DFT results

CaAl2Si2-type BaCd₂As₂ was studied in HSE06 with spin-orbit coupling, where its calculated E_gap equals 0.81 eV. Experiment gives BaCd2As2 (P-3m1) a band gap of 0.73 eV (powder, photoluminescence). ArTl2PdF6 in I4/mmm was studied in r²SCAN, where its formation energy per atom equals -1.59 eV atom⁻¹. FeV₂Se₄ in Pm was studied in r²SCAN, where its atomic volume equals 20.2 Å³/atom. KAgThS₃ in Cmcm was studied in r²SCAN, where its volumetric mass density equals 4.98 g/cm³, its formation energy ΔEcp relative to the most competing phases equals -20 meV per atom and its cohesion energy equals 4.72 eV atom⁻¹. Within r²SCAN+rVV10, Co₂S₂BrCl in Pmm2 is found to have a formation energy per atom of -0.60 eV atom⁻¹. Li2CaSiO4 in I-42m was studied in DD-r²SCANH, where its DD-r2SCANH minimum direct gap minus fundamental gap equals 0.50 eV. Within r²SCAN+rVV10, TlBiSeI₂ in P2₁/m is found to have a calculated Eg (direct) of 1.77 eV. Within PBE0, ThZr₂F₁₂ in C2/m is found to have a calculated E_gap of 8.90 eV. La₃Pd₃Bi₄ in I4̄3d was studied in PBE, where its atomic volume equals 27.0 Å³/atom. Cr5Se5S2Cl in Cm was studied in r²SCAN, where its atomic volume equals 20.0 Å³/atom. Within r²SCAN+U, SrSmFeO₄ in Aem2 (remark: 4f levels left out) is found to have a calculated Eg (direct) of 2.58 eV. AlGeTe in R3̄m was studied in r²SCAN+rVV10, where its atomic volume equals 28.1 Å³/atom. Li2CuMn3O8 in C2/m was studied in r²SCAN+U, where its formation energy per atom equals -1.85 eV atom⁻¹. Mn₃Pd₅ in Cmmm was studied in PBE, where its formation energy per atom equals -0.27 eV atom⁻¹. Within r²SCAN, NaEuSe₂ in R3̄m is found to have a formation energy per atom of -1.70 eV atom⁻¹. Within r²SCAN, Ag₅Pb₂O₆ in C2/m is found to have a formation energy per atom of -0.48 eV atom⁻¹.